DFT results

CdZn4S3Se2(100) in I-4m2, 7.8 Å thin film by DFT-r2SCAN → valence band maximum below the vacuum level 5.78 eV
β-InSe in P63/mmc, Ir substituting for In, 1 in 16 by r²SCAN+rVV10 (remark: doubtful) → net spin magnetisation per cell 0.222 μB, largest single-site spin moment (m_max) 0.130 μB
hafnium aluminum arsenide (Hf6AlAs2) in P-62m by LAK (remark: doubtful: it includes the strain energy of another functional's geometry) → formation energy from the elements -0.61 eV atom⁻¹
ScPdP in Pnma, (001) surface, 3.7 Å film by DFT-r2SCAN → theoretical band-gap energy 0.43 eV
L21 TiFe2Si by DFT-HSE06 → theoretical band-gap energy 1.93 eV [observed: TiFe2Si (full Heusler L2_1, Fm-3m): band gap 0.4 eV (film, 300 K, optical absorption)]
intermetallic MgScZrIr(110) in F-43m, 14.1 Å thin film by r²SCAN+D3(BJ)-ATM (remark: doubtful: the cells may differ in a second way, such as a distortion that only some of them made, so their differences needn't come from the stated change) → work function φ 3.10 eV
lanthanum lutetium scandium oxide (LaLuSc2O6) in Imm2, magnesium incorporated on the scandium sublattice, 1 out of 6 by r²SCAN+rVV10 → substitution energy E_sub 4.94 eV
Hf2Ti4SiGeO16 in Immm by DFT-HSE06 → optical absorption threshold at 10 per micron 4.535 eV, reflectance at 589 nm 14.92 %, index of refraction n for 589 nm light 2.259, extinction coefficient κ (λ = 589 nm) 0.000, index of refraction n for 193 nm light 1.926, extinction coefficient κ (λ = 193 nm) 0.866